stannite CdCu2GeSe4 in No. 121, Ru on the Cd site, 1 out of 4
functional: PBEsol
calculated energy gap between occupied and unoccupied states: 0.000 eV

AlNiTa4 in No. 124
functional: HSE06
DOS within ~0.4 eV of EF: 0.501 states/eV per atom

3R-LiTiS2 in R-3m, Br substituting for S, 12.5% Br
functional: HSE06
DOS within ~0.4 eV of EF: 0.362 states/eV per atom

Fe in No. 191, (11-20) face, 9.5 Å slab
functional: PBEsol
remark: doubtful
work function Φ: 4.91 eV
experiment: Fe (Im-3m): work function 4.7 eV (approximate value, photoelectric)

Zn2SiO4 in R-3
functional: DD-RSH-CAM
calculated band gap: 7.25 eV
experiment: band gap 5.4 eV (willemite)

N6Nb3TiZr2 in No. 156, B on the N site (site 3 of 6), 1 out of 24
functional: HSE06
DOS within ~0.4 eV of EF: 0.287 states/eV per atom

Co2PtRh in No. 119, (1 0 0) face, 3.7 Å slab
functional: optB88-vdW
DOS within ~0.2 eV of EF: 1.590 states/eV per atom
spin polarization near the Fermi level: -61.05 %
highest spin moment of any atom: 1.983 μ_B

ZnN6 in C2
functional: PBEsol
shear modulus (VRH average): 7.43 GPa
VRH Young's modulus: 19.42 GPa
νH: 0.306

AlGa2Se3 in No. 2
functional: r²SCAN+D3(BJ)
calculated band gap: 1.67 eV

ScBiO3 in P21/c
functional: MACE-MPA-0 (machine-learned potential)
volume: 14.6 A^3/atom
experiment: ScBiO3 (C2): volume 13.73 Å³/atom (diffraction)

CrNiP in No. 62, (0 1 0) face, 3.5 Å slab
functional: r2SCAN
remark: not the ground state
net magnetization: 1.31 Bohr magnetons per atom

AuNiPt4 in No. 123, (1 0 1) face, 10.7 Å slab
functional: HSE06
work function Φ: 5.03 eV

ZrPdSi in Pnma, Cd substituting for Pd, 1 in 8
functional: MS1
remark: doubtful: it includes the strain energy of another functional's geometry
ΔE_sub: 2.46 eV

Ga4O7Sr in No. 31, neutral vacancy on the Ga sublattice (site 1 of 2), 48-site supercell
functional: HSE06
remark: doubtful
calculated largest gap near EF: 2.711 eV

F6GaLiTl2 in No. 164
functional: HSE06
unit-cell parameter a: 6.036 Å
unit-cell parameter c: 5.084 Å
density: 6.206 g/cm³
mean nearest-neighbour distance: 2.137 Å
shortest nearest-neighbor distance: 1.897 Å

ordered BaAg2Sb0.5As1.5 in No. 115, neutral vacancy on the Ba sublattice, 30-site supercell
functional: r2SCAN
remark: doubtful: the average over energy may be far from the value at the Fermi level itself, and can even change the other way
DOS within ~0.4 eV of EF: 0.387 states/eV per atom

MgZn2-type Ag2K
functional: r²SCAN+D3(BJ)-ATM
remark: doubtful: it includes the strain energy of another functional's geometry
formation energy: 0.02 eV per atom

Se4SiSn2 in No. 8
functional: AM05
CBM effective mass: 0.51 m_0

CuNb2 in No. 129, (1 0 0) face, 8.1 Å slab
functional: PBEsol
work function Φ: 3.72 eV

Ag2CuSn in No. 123, Mn on the Cu site, 1 out of 8
functional: MACE-MPA-0 (machine-learned potential)
ΔE_sub: 0.13 eV

AgCuGa2Se4 in No. 82
functional: SevenNet-0 (machine-learned potential)
bulk elastic modulus: 52 GPa

Ti2CoIn in C2/m, (100) surface, 12.3 Å film
functional: PBEsol
surface energy per unit area: 1.83 J/m²

AgS2Sb in No. 2, Mn on the Ag site (2-fold site), 1 out of 8
functional: r²SCAN+rVV10
ΔE_sub: -0.48 eV

BaSiTe3 in No. 2, (1 0 0) face, 11.3 Å slab
functional: SCAN+rVV10
E_vac − E_CBM: 3.46 eV